First-principles data

Hf₄NbVSe₆Te₆ in P1 by r²SCAN+rVV10 => magnetic moment 0.12 μB/atom
FeO in P63/mmc, spins up-up-down by PBEsol+SOC => magnetic moment 0.63 μB/atom
intermetallic Hf₂CrMn₃ in R3̄m by AM05 => magnetic moment 0.33 μB/atom
Ti3CrCN in Amm2, spins up-up-down by WC => magnetic moment 0.02 μB/atom
barium molybdenum oxide (BaMo₂O₄) in I4₁/amd by HSE06 hybrid DFT => magnetic moment 0.00 μB/atom
MnBAsO in Pmc2₁ by HSE12 => magnetic moment 0.06 μB/atom
intermetallic Co₅Al₄ in I4/mmm, (001) in-plane biaxial strain of -3% by GGA-PBEsol => magnetic moment 0.33 μB/atom
Heusler NbCo2Al in Fm-3m, spins 120° spiral by DFT-LDA => magnetic moment 0.00 μB/atom [experiment: NbCo2Al (Fm-3m): saturation moment per atom = 0.338 μB (at 4.2 or 5 K)]
MnSeSN₃Cl₂ in P1̄ by r²SCANh => magnetic moment 0.25 μB/atom
intermetallic FeTa₂Ga₂ in P4/mbm by MS-PBEl => magnetic moment 0.40 μB/atom
potassium neptunium telluride (KNp₂Te₆) in Immm, (001) in-plane biaxial strain of +3% by r²SCAN+SOC (remark: doubtful: the k-mesh, or the interpolation on it, may be too coarse) => magnetic moment 0.71 μB/atom
intermetallic CoNiMn₂ in P6̄m2, at the lattice parameters of CoNiPt₂ by r2SCAN meta-GGA (remark: doubtful: two programs disagree under PBEsol) => magnetic moment 2.53 μB/atom
copper tin zinc oxide (CuSn₂Zn₃O₆) in P4mm by r²SCAN+rVV10 => magnetic moment 0.02 μB/atom
BaFeSbO₆ in P312 by AM05 => magnetic moment 0.33 μB/atom
intermetallic Co₃RuAl₂ in Cm, at the lattice parameters of Co₃NiAl₂ by HSE06 hybrid DFT (remark: doubtful: the cell isn't fully relaxed) => magnetic moment 0.83 μB/atom
V₃S₄Se₂ in P3m1 by MS0 => magnetic moment 0.33 μB/atom
NiPt in P2/m, +3% uniaxial strain along [001] by HISS => magnetic moment 0.73 μB/atom [experiment: unstrained Ni0.5Pt0.5 (alloy, Fm-3m): saturation moment per atom = 0.22 μB (average moment per atom)]
silver nickel iodide (AgNiI₄) in C2, applied [010]–[100] shear of +4.5% by GGA-PBEsol => magnetic moment 0.00 μB/atom
intermetallic MnFe₂Co₄Pt₂ in P3m1, (0001) in-plane biaxial strain of +2% by rev-vdW-DF2 => magnetic moment 1.69 μB/atom
lanthanum ruthenium iron oxide (LaRu₂FeO₆) in R3, (0001) in-plane biaxial strain of +2.4% by HSE06 hybrid DFT => magnetic moment 0.70 μB/atom
manganic chloride in R3̄ by DFT-LDA => magnetic moment 1.00 μB/atom
iron nickel silicide (Fe₅Ni₄Si₃) in Imm2, Imm2 site ordering, fraction of unlike pairs = 67% by GGA-PBEsol => magnetic moment 1.01 μB/atom
FePb in P6/mmm, spins up-up-down by PBEsol+SOC => magnetic moment 0.30 μB/atom
intermetallic TaMoCo₅Cu in P4/mmm by MGGAC => magnetic moment 0.13 μB/atom